Simulation summary

1. YSc3In3N7 in R3m: PET-OMAD-S (machine-learned potential) formation energy -1.07 eV/atom
2. BaSrZrSnO6 in F-43m, -1% biaxial strain in the (001) plane: PET-MAD-S 1.6 (machine-learned potential) volume 13.9 Å³/atom
3. InAl2GaSe6, freestanding sheet: PBE+D3(BJ) (remark: doubtful) ionization potential 5.77 eV
4. cubic perovskite LaAlO3, (111)-plane biaxial strain: -2%: PBEsol energy relative to the unstrained cell 13.34 meV/atom, mean in-plane stress, positive in tension -10.29 GPa
5. MgSn3O4 in Cm: r2SCAN+rVV10 lowest optical phonon at the zone centre (negative if imaginary) 30.26 cm⁻¹
6. WMoO6 in P4cc, (100)-plane biaxial strain: -1%: PBE energy relative to the unstrained cell 1.076 meV/atom, mean in-plane stress, positive in tension -1.339 GPa
7. TeSe3 in Cmmm: MACE-MPA-0 (machine-learned potential) volume 25.6 Å³/atom
8. GaAlO3 in R3m: B3LYP calculated band gap 4.78 eV [expt.: GaAlO3 (alloy, R-3c): band gap = 6.45 eV (film, XPS energy-loss onset)]
9. cubic BaSnO3 in Pm-3m, optimization started from an orthorhombic Pmmm cell: MACE-MPA-0+D3(BJ) (machine-learned potential) formation energy -2.46 eV/atom
10. LaNbO4 in P-4m2: PET-MAD-S 1.6 (machine-learned potential) volume 12.5 Å³/atom [expt.: LaNbO4 (C2/c): volume = 13.95 Å³/atom (diffraction)]
11. CdZn5S6 in P3m1: PBE+D3 formation energy -0.88 eV/atom
12. ScSbSeTe2, sheet, +0.5% uniaxial strain along a shortest lattice vector: LDA (remark: doubtful: the k-points may have missed a band edge, or a crossing of bands) ionization potential 6.04 eV
13. In3P2Sb in P3m1: LDA formation energy -0.13 eV/atom
14. GaB3N4 in C2/m: rev-vdW-DF2 volume 10.0 Å³/atom
15. Cs2AgSbBr6 double perovskite: r2SCAN electron effective mass 0.28 m_e
16. Heusler TiAlRu2 in Fm-3m: PBE elastic constant C44 94.65 GPa, Poisson's ratio (Hill average) 0.307, longitudinal speed of sound in a polycrystal 6.411 km/s, transverse speed of sound in a polycrystal 3.386 km/s, elastic Debye temperature 466.5 K
17. Fe2Ni in I4/mmm, relaxed from I4/mmm: r2SCAN formation energy -0.05 eV/atom
18. K2NaCl3 in P-3m1, (0001)-plane biaxial strain: +0.75%: HSE06@PBE calculated smallest direct gap 6.395 eV
19. Nb2CuAl in Pmmm, +1% biaxial strain parallel to (001), zero out-of-plane strain: LAK (remark: doubtful) mean Fermi velocity 3.731 10⁵ m/s
20. Li2InHg in Fm-3m, pressure: 2 GPa: PET-OMat-S (machine-learned potential) bulk modulus 43 GPa
21. Li2VOF3 in P41: PBE+U formation energy -3.01 eV/atom
22. AlBP2 in P-6m2: PBE+D4 density of states within about 0.4 eV of the Fermi level 0.328 states/eV per atom
23. HfAl in P4/mmm: MACE-MPA-0 (machine-learned potential) energy relative to the P-6m2 order -141.1 meV/atom
24. InSc3N4 in P4/mmm: PBE calculated band gap 0.35 eV
25. CoCu2 in I4/mmm: LDA magnetic moment 0.52 μB/atom
26. Cd3Hg2Se5 in I-4m2, (110)-plane biaxial strain: -3.6%: PBEsol lattice constant a 4.374 Å, lattice constant c 29.28 Å, density 6.744 g/cm³, mean distance to the nearest neighbour 2.628 Å, shortest distance from Se to its first shell of neighbours 2.623 Å, longest distance from Se to its first shell of neighbours 2.644 Å
27. PbSc4Te7 in P-3m1: LDA hole mass (harmonic mean over directions) 0.457 m_e
28. Mg2Zn2SeTe3 in Fmm2: PBE formation energy -0.69 eV/atom
29. Cd2SeTe in R3m, (0001)-plane biaxial strain: +2%: PBE+D3(BJ) lowest optical phonon at the zone centre (negative if imaginary) 28.69 cm⁻¹
30. NbTe2, freestanding sheet: LDA density of states within about 0.2 eV of the Fermi level 0.732 states/eV per atom
31. InGaSb2 in P3m1: PET-MAD-S 1.6 (machine-learned potential) lowest optical phonon at the zone centre (negative if imaginary) 41.39 cm⁻¹
32. WMo3 in P2/m, +2.4% strain applied along the [001] axis: PBEsol density of states within about 0.2 eV of the Fermi level 0.573 states/eV per atom, mean Fermi velocity 7.075 10⁵ m/s, uniaxial stress, positive in tension 7.907 GPa